HSE06 hybrid DFT gives PdCu7 [Fm-3m] a computed energy band gap of 0.00 eV.

Experiment gives AgAlO2 (Pna21) a band gap of 2.95 eV (powder). QSGW gives 2H delafossite silver aluminate a computed energy band gap of 3.73 eV.

GW (G₀W₀@r²SCAN) gives Zr3Pd4Bi3As [I222] a computed energy band gap of 0.62 eV.

DFT (PBEsol) gives Ca6HfS8 [Fm-3m] a computed energy band gap of 2.10 eV.

DFT-LDA predicts that W4S5Se3 [P3m1] (at 1.5 GPa) has a computed energy band gap of 0.55 eV.

r2SCAN meta-GGA gives MgGa2Ge2 [I4/mmm] a computed energy band gap of 0.00 eV.

r²SCAN0+SOC gives Ge4SnTe5 [Immm] a computed energy band gap of 0.56 eV.

WC predicts that MgScCu [I4mm] has a computed energy band gap of 0.00 eV.